First-principles data

Calculations on Ag6InLiS4 in I222 with LAK (remark: doubtful: it includes the strain energy of another functional's geometry) yield a ΔHf of -0.4 eV/atom.

Calculations on the (11-20) surface of MgGeN2 (magnesium germanium nitride) in P3m1 (8.1 Å slab) with PBE+D3(BJ) yield an electron affinity of 4.0 eV.

With LDA, we obtain for antifluorite K2Se in Fm-3m a bulk modulus B of 20 GPa.

With PBE, we obtain for the Pd(Ag) defect (site 2 of 2) in Ag3Cu3Sn2 in Pmm2 (-0.75% biaxial strain in the (100) plane (indexed on the ordered cell), 1 in 12) a mean density of states in a window of roughly ±0.4 eV centred on EF of 0.261 states/eV per atom.

Calculations on the C(N) defect (site 4 of 4) in HfN6Zr5 in Pmmm (on 1 of 12 sublattice sites) with AM05 (remark: doubtful: it includes the strain energy of another functional's geometry) yield a substitution energy E_sub of 2.0 eV.

Calculations on a sheet of Ta3MoS8 with LDA (remark: doubtful: it includes the strain energy of another functional's geometry) yield an alloy formation energy referenced to the corresponding MoS2 and TaS2 sheets of 14.06 meV per atom.

With PBEsol, we obtain for AsCoLi(001) surface in P4/nmm (6.1 Å slab) a mean density of states in a window of roughly ±0.2 eV centred on EF of 0.855 states/eV per atom.

With PBEsol, we obtain for RuCo5 in C2/m a largest local spin magnetic moment μ_spin of 1.635 Bohr magnetons.

With vdW-DF-C09, we obtain for a 2D slab of GeS2Se2Sn in Pm (1L) (remark: doubtful: it includes the strain energy of another functional's geometry) a ΔHf of -0.3 eV/atom.

Calculations on Ni3Ru3ScZr in P-4m2 with PBEsol yield a mean density of states in a window of roughly ±0.4 eV centred on EF of 1.042 states/eV per atom.

Calculations on a neutral Ge vacancy (site 4 of 7) in PbGe7 in P3m1 (32-atom cell) with PBE yield a mean density of states in a window of roughly ±0.4 eV centred on EF of 0.242 states/eV per atom.

Calculations on the (100) surface of ZrSiSe (zirconium silicon selenide) in P4/nmm (5.4 Å slab) with PBE yield a theoretical energy gap of 0.0 eV.

With r2SCAN, we obtain for Cd2SSe2Zn(100) surface in I-4m2 (10.5 Å slab) a surface energy σ of 0.4 J m⁻².

With PBE, we obtain for O5TaV(100) surface in Pmn21 (5.6 Å slab) a mean nearest-neighbour (NN) spacing of 1.763 Å, a distance between the top and bottom atomic planes of the slab of 4.949 Å and a minimum distance between any two atoms of 1.604 Å.

Calculations on a (11-20) film of HfB2 (about 8 Å thick, with Mg for the outermost Hf) with rev-vdW-DF2 yield a WF of 4.7 eV.

Calculations on a neutral Te vacancy (3-fold site) in CsGdCdTe3 in Cmcm (36-atom cell) with PBEsol yield a net magnetic moment of the simulation cell (spin only) of 42 Bohr magnetons and a largest local spin magnetic moment μ_spin of 6.909 Bohr magnetons.

With HSEsol, we obtain for ordered In0.2Ga0.8As(100) surface in Imm2 (4.1 Å slab) a theoretical energy gap of 2.2 eV. When In0.2Ga0.8As (alloy, F-43m) is measured, the band gap is 1.13 eV (film, 300 K, direct, epitaxial single crystal on (100) GaAs, n = 1e17 to 1e18 cm-3, electroreflectance).

Calculations on Ta2WMoSi8 in Cmm2 with r2SCAN+rVV10 yield a mean density of states in a window of roughly ±0.4 eV centred on EF of 0.230 states/eV per atom.

With PBE, we obtain for delta′-niobium nitride in P63/mmc a cell parameter a of 2.982 Å, a lattice constant c of 5.564 Å, a theoretical density of 8.286 g cm⁻³, a mean nearest-neighbour (NN) spacing of 2.213 Å and a minimum distance between any two atoms of 2.213 Å. In the lab, it shows a = 2.97, c = 5.55 Å (δ'). In the lab, NbN (δ, cubic, B1 (rock-salt), Fm-3m) shows a density of 8.47 g/cm³ (calculated from X-ray lattice constants).

With PBEsol, we obtain for the Sn(Ga) defect in GaInN4Sc2 in R-3m (on 1 of 4 sublattice sites) a cell parameter a of 3.184 Å, a lattice constant c of 30.71 Å, a mean dopant–neighbour distance over the 6 closest atoms of 2.210 Å and a relative change in volume per atom of 1.620 %.

Calculations on the (111) surface of cuprite (cuprous oxide) (9.9 Å slab) with PBE yield an electron affinity of 4.4 eV. When Cu2O (cuprite, Pn-3m) is measured, the electron affinity is 3.1 eV (300 K, approximate value).

Calculations on the V(Ge)^{0} defect (site 2 of 2) in Ge2SbScTe5 in P3m1 (36-atom cell, chemical potentials of the pure elements) with LDA (remark: doubtful) yield a formation enthalpy of 0.5 eV.

With LDA, we obtain for a neutral As-on-Ga antisite (site 3 of 5) in Ga5P2As3 in Cm (30-atom cell) a net magnetic moment of the simulation cell (spin only) of 0.000 Bohr magnetons and a largest local spin magnetic moment μ_spin of 0.000 Bohr magnetons.

Calculations on the (11-20) surface of B2NP in R3m (8.7 Å film) with PBEsol yield an ionization potential (IP) of 4.8 eV.

Calculations on the V(Ti)^{0} defect (site 1 of 3) in CN2Ti3 in P-3m1 (48-atom cell, chemical potentials of the pure elements) with SevenNet-0 (machine-learned potential) yield a formation enthalpy of 4.2 eV.

With PBEsol, we obtain for the (11-20) surface of Pt3NiAl6 in P3m1 (8.3 Å film) a WF of 4.8 eV.

Calculations on the I(Br) defect in a sheet of BrGe2P (on 1 of 8 sublattice sites) with PET-OMat-S (machine-learned potential) yield a substitution energy E_sub of 0.4 eV.

With PBEsol, we obtain for the Si(Sn)^{0} defect (site 1 of 4) in Ge3SiSn2 in P3m1 (36-atom supercell) an average nearest-neighbor outward relaxation at the defect site of -0.182 Å and a greatest distance moved by any host atom of 0.210 Å.

With PBE, we obtain for the (11-20) surface of CdS (cadmium sulfide) in P63/mmc (15.3 Å slab) an electron affinity of 4.9 eV. When CdS (P63mc) is measured, the electron affinity is 4.8 eV (single crystal, photoemission).

Calculations on a neutral Ge vacancy (site 1 of 2) in Ge5SiN8 in I-4 (28-atom cell) with PBE yield a net magnetic moment of the simulation cell (spin only) of 4 Bohr magnetons and a largest local spin magnetic moment μ_spin of 0.787 Bohr magnetons.

With SevenNet-0 (machine-learned potential), we obtain for the (100) surface of Nb2Mo3 in C2/m (19.4 Å film) a surface energy σ of 2.9 J m⁻².

Calculations on Bi4Sb4Se3S3Te6 in Pm with LDA (remark: doubtful: the gap is so narrow that the bands may be inverted) yield an average electron effective mass of 0.20 m_0.